silver iron sulfide (AgFeS<sub>2</sub>) (Pmc2<sub>1</sub>) / r²SCAN / average volume per atom: 20.8 Å³/atom; vs observed: AgFeS2 (I-42d): volume = 20.62 Å³/atom (diffraction)